* lead tin selenide Pb2SnSe3 (space group Immm), (100) surface plane, film thickness 4.3 Å: DFT-PBE electron affinity 3.30 eV
* strontium zirconium oxide SrZrO2 (space group R3m), (11-20) surface plane, film thickness 5.4 Å: DFT-r2SCAN electron affinity 2.52 eV
* (110)-oriented AgO4I surface (space group I-42m), film thickness 7.4 Å: HSE06@PBE electron affinity 5.72 eV
* (11-20)-oriented ordered In0.5Ga0.5As surface (space group P3m1), film thickness 8.4 Å: DFT-PBE electron affinity 4.00 eV
* diamond cubic Si (space group Fd-3m), (110) surface, 15.5 Å film, hydrogen-capped: DFT-r2SCAN electron affinity 3.69 eV
* bismuth selenide Bi2Se3 (space group Pnma), (100) surface plane, film thickness 5.8 Å: r2SCAN+rVV10 electron affinity 4.39 eV
* (001)-oriented ordered Ge0.4Si0.6 surface (space group C2/m), 10.6 Å film with H-terminated surfaces: DFT-PBEsol electron affinity 3.73 eV
* (100)-oriented ordered HgS0.4Se0.4Te0.2 surface (space group Imm2), film thickness 6.5 Å: DFT-PBEsol electron affinity 4.64 eV
* romarchite (SnO), freestanding sheet, number of layers: 5: PBE+D3(BJ) electron affinity 3.99 eV [experiment: SnO (P4/nmm): electron affinity 3.8 eV (printed film about 4 nm thick, UPS)]
* (311)-oriented α-Sn surface (space group Fd-3m), 11.8 Å film with H-terminated surfaces: DFT-PBEsol electron affinity 4.15 eV
* α-SnSe (space group Pnma), freestanding sheet, number of layers: 2: r2SCAN+rVV10 electron affinity 3.49 eV [experiment: SnSe (orthorhombic (GeS-type, Pnma)): electron affinity 4.03 eV ((100) face, photoemission plus optical absorption)]
* tungstenite (WS2) (space group P6_3/mmc), freestanding sheet, 1-layer slab: rev-vdW-DF2 electron affinity 4.04 eV [experiment: WS2 (R3m): electron affinity 3.62 eV (film, 1 layer, inverse photoemission with UPS)]